Calculated properties

HISS predicts that the (010) GeNiPt5Si2 surface (Amm2) (t_film = 17.3 Å) has a calculated band-gap energy of 0.00 eV. r2SCAN gives Ge substituting for Al in Sr3AlO4F (I4/mcm) (1 in 4) (remark: doubtful: two programs disagree under PBEsol) an energy of substitution of 5.92 eV. r2SCAN gives Cd2Hg4S5Te (P3) a formation energy of -0.37 eV per atom. HSE06 predicts that the (110) surface of Mg3PtAu2 (P4/mmm) (11.2 Å film) (remark: doubtful: it includes the strain energy of another functional's geometry) has a surface energy of 1.00 J m-2. PBEsol predicts that Re incorporated on the Ge sublattice (site 1 of 3) in triclinic CaGe2O5 (site fraction 1/8) has an energy of substitution of 1.89 eV. PBEsol predicts that GeN2OTi (Cc) has a polycrystalline transverse sound velocity of 3.276 km s⁻¹ and a θ_D from elastic constants of 437.7 K. r2SCAN+rVV10 predicts that a sheet of HfSeTe (P21/m) (2 layers) has an electron affinity of 4.91 eV. r2SCAN predicts that CaP4 (calcium phosphide) (P2_1/c) has a calculated band-gap energy of 0.58 eV. r2SCAN gives the (001) surface of Pb4SnTe5 (I4/mmm) (16.0 Å film) a calculated minimum direct energy gap of 0.806 eV. When Pb0.8Sn0.2Te (alloy, Fm-3m) is measured, the band gap is 0.21 eV (300 K, p-type, electrolyte contact, near-surface region, capacitance-voltage extrapolation). rMS-RPBEl gives a Lu substitutional in body-centered cubic vanadium metal (site fraction 1/32) (remark: doubtful: it includes the strain energy of another functional's geometry) an energy of substitution of 2.10 eV. r2SCAN+SOC predicts that intermetallic Ta3W4Mo (P4/mmm) (remark: doubtful: it includes the strain energy of another functional's geometry) has a formation energy of -0.10 eV per atom. MACE-MPA-0 (machine-learned potential) gives ordered Zr0.8Ti0.2O (C2/m) a G_H of 58.70 GPa, an E_Hill of 156.9 GPa, a maximum zone-centre vibrational frequency of the computational cell of 409.0 cm⁻¹, a mixing energy relative to TiO and ZrO in the C2/m structure of 14.77 meV atom⁻¹, a Hill-averaged Poisson ratio of 0.336 and a polycrystalline longitudinal sound velocity of 6.230 km s⁻¹. HSE06 gives MgCd2Zn3S6 (magnesium cadmium zinc sulfide) (Cm) a calculated largest gap near E_F of 2.953 eV and a calculated highest occupied to lowest unoccupied eigenvalue gap of 2.953 eV. LDA predicts that the (001) surface of Mg2GaAl2 (P2/m) (13.8 Å film) has a work function of 4.31 eV. r2SCAN gives the (11-20) MgPbSSe surface (P-6m2) (t_film = 6.0 Å) a calculated minimum direct energy gap of 0.901 eV. HSE06 gives Pb incorporated on the Bi sublattice (4-fold site) in Ba2Bi3Pd4Sb (C222) (site fraction 1/9) an energy of substitution of 0.18 eV. r2SCAN gives Ag substituting for Au (next to 6 Au and 6 Pd) in Pd2Au7 (P-31m) (1 in 21) an electronic density of states near the Fermi level (within about 0.4 eV) of 0.336 states/eV per atom. PBEsol predicts that a neutral O interstitial in AsHSr (R3m) (48-site supercell, all Δμ = 0 relative to the elemental phases) has a formation energy E_f of -2.25 eV. r2SCAN+D4 gives the (010) surface plane of KNaZnO2 (potassium sodium zinc oxide) (C2/c) (t_film = 9.6 Å) a surface energy of 0.81 J m-2. r2SCAN gives a neutral Se-on-S antisite in Cd2SSe (I-42d) (40-atom cell, from the pure elements) a formation energy E_f of 0.14 eV. HISS gives the (010) α-copper divanadate surface (t_film = 5.1 Å) (remark: not the ground state) a calculated band-gap energy of 3.65 eV. In experiments on bulk Cu2V2O7 (Fdd2), the band gap is 2.13 eV (powder, diffuse reflectance). SevenNet-l3i5 (machine-learned potential) predicts that Nb6Mo5Mn (Immm) has a bulk modulus B of 204 GPa. PBEsol gives a neutral Mg-on-Cu antisite (next to 4 Cu, 4 Mg and 4 Pd) in Mg2Pd3Cu3 (Pmmm) (32-atom cell) an electronic density of states near the Fermi level (within about 0.4 eV) of 0.245 states/eV per atom. HSE06 predicts that neutral antisite Ag on the Sc sublattice in ScAg2Sb (scandium silver antimonide) (P4/mmm) (32-site supercell, all Δμ = 0 relative to the elemental phases) (remark: doubtful: it includes the strain energy of another functional's geometry) has a formation energy E_f of 2.63 eV. HSE06 predicts that the (010) ordered K0.4Li0.6Br surface (C2/m) (t_film = 8.4 Å) has a calculated band-gap energy of 5.35 eV. r2SCAN gives the (11-20) surface plane of CsMgTlCl6 (cesium magnesium thallium chloride) (P312) (t_film = 6.6 Å) a surface energy of 0.15 J m-2. r2SCAN predicts that a (100) surface slab of intermetallic SrAu5Zn (thickness of about 11 Å, with substitution of the outermost Au by Pd) has a calculated band-gap energy of 0.00 eV. r2SCAN predicts that CaIrO3-type CoF3Na has a calculated band-gap energy of 1.48 eV. r2SCAN gives intermetallic HfTiPt3 (Cmcm) a formation energy of -1.10 eV per atom. LDA gives the (001) surface of CaO2 (Immm) (11.4 Å film) an ionization potential (IP) of 4.08 eV. r2SCAN gives neutral antisite Hf on the Ti sublattice (next to 4 C and 2 N) in ordered Hf0.5Ti1.5CN (P4/mmm) (32-atom supercell) a mean outward relaxation of the nearest neighbours around the defect of 0.039 Å and a largest atomic shift in the host crystal of 0.042 Å. PBEsol gives Sb incorporated on the Fe sublattice in Cu3FeS4 (copper iron sulfide) (I-42m) (site fraction 1/4) a lattice constant a of 5.191 Å, a c-axis length of 10.27 Å, a mean distance between the dopant and its 4 nearest neighbours of 2.422 Å and a volume change per atom of 3.216 %.